{"compound": "CrBeB", "space_group": "Pnma, orthorhombic", "method": "r2SCAN", "net magnetic moment μ [μB/atom]": 0.00}
{"compound": "gallium phosphide", "method": "the RPA on the volume (on PBEsol's orbitals)", "equilibrium volume V_0 within the random phase approximation (RPA) [Å³/atom]": 20.14, "measured": "volume = 20.24 Å³/atom (diffraction)"}
{"compound": "BeMnF4", "space_group": "I41/amd, tetragonal", "method": "r2SCAN+U", "calculated minimum direct energy gap [eV]": 5.93}
{"compound": "Gd3MgH4", "space_group": "P4/mmm, tetragonal", "method": "r2SCAN", "density [g/cm3]": 6.32, "ΔE vs. competing phases [meV atom⁻¹]": 30, "cohesive energy per atom [eV atom⁻¹]": 3.44, "DOS at E_F [per eV per atom]": 0.40}
{"compound": "ScPdAl", "space_group": "P-62m, hexagonal", "method": "r2SCAN", "net magnetic moment μ [μB/atom]": 0.00}
{"compound": "Pd4Au5Sn3", "space_group": "P4/mmm", "system": "no spin", "method": "r2SCAN", "formation enthalpy [eV atom⁻¹]": -0.24}
{"compound": "Hf2VN3", "space_group": "P-3m1, trigonal", "method": "r2SCAN", "formation enthalpy [eV atom⁻¹]": -1.69}
{"compound": "LaCo3Cu2", "space_group": "P6/mmm", "system": "double counting: fixed, kelvin: 600", "method": "PBEsol+DMFT at 600 K with a fixed double counting", "percentage of magnetic-ion-derived states at the poorer edge of the DMFT gap E_g, reported as 0 if E_g is zero or set by a wide band [%]": 0.0}
{"compound": "CaMn2(OH)8", "space_group": "I41/a, tetragonal", "method": "r2SCAN+U+rVV10", "calculated electronic band gap [eV]": 2.45}
{"compound": "Ra2NdFeO5", "space_group": "Ima2, orthorhombic", "method": "r2SCAN+U", "mean atomic volume [Å³/atom]": 17.0}
{"compound": "NaLi3N4", "space_group": "Pmma", "system": "no spin", "method": "r2SCAN", "formation enthalpy [eV atom⁻¹]": -0.28}
{"compound": "silicon diarsenide", "space_group": "Pnnm, orthorhombic", "method": "r2SCAN+rVV10", "net magnetic moment μ [μB/atom]": 0.00}
{"compound": "CeYSc2O6", "space_group": "Pmn21", "method": "r2SCAN+U", "mean atomic volume [Å³/atom]": 12.7}
{"compound": "RbInSn2Br6", "space_group": "Pmc21", "method": "r2SCAN+rVV10", "formation enthalpy [eV atom⁻¹]": -1.04}
{"compound": "Y8Fe2As9", "space_group": "C2/m, monoclinic", "method": "r2SCAN", "mean atomic volume [Å³/atom]": 23.1}
{"compound": "Li7Nd2Te6", "space_group": "R3m", "method": "r2SCAN", "mean atomic volume [Å³/atom]": 27.1}
{"compound": "KCu3O4", "space_group": "P4/mmm, tetragonal", "method": "r2SCANh", "calculated minimum direct energy gap [eV]": 2.27, "density [g/cm3]": 4.24}
{"compound": "Si3B18As8S", "space_group": "P321, trigonal", "method": "r2SCAN+rVV10", "formation enthalpy [eV atom⁻¹]": -0.15}
{"compound": "Mn2CoH5Se", "space_group": "I4mm, tetragonal", "method": "r2SCAN+rVV10", "formation enthalpy [eV atom⁻¹]": -0.23}
{"compound": "Na2NiFeF7 weberite", "method": "r2SCAN+U", "net magnetic moment μ [μB/atom]": 0.27, "measured": "saturation moment per atom = 0.136 μB (weberite, 4.2 K)"}
{"compound": "UCuP2", "space_group": "I4/mmm, tetragonal", "method": "r2SCAN", "formation enthalpy [eV atom⁻¹]": -0.80}
{"compound": "Sr2GeTcO6", "space_group": "Cmmm", "method": "r2SCAN+rVV10", "calculated electronic band gap [eV]": 0.78}
{"compound": "LiLa2MnO6", "space_group": "P-1, triclinic", "method": "r2SCAN", "remark": "the magnetic order is undecided", "net magnetic moment μ [μB/atom]": 0.20}
{"compound": "LuZnSi", "space_group": "P63/mmc", "method": "r2SCAN", "density [g/cm3]": 8.13, "cohesive energy per atom [eV atom⁻¹]": 4.12, "DOS at E_F [per eV per atom]": 0.25}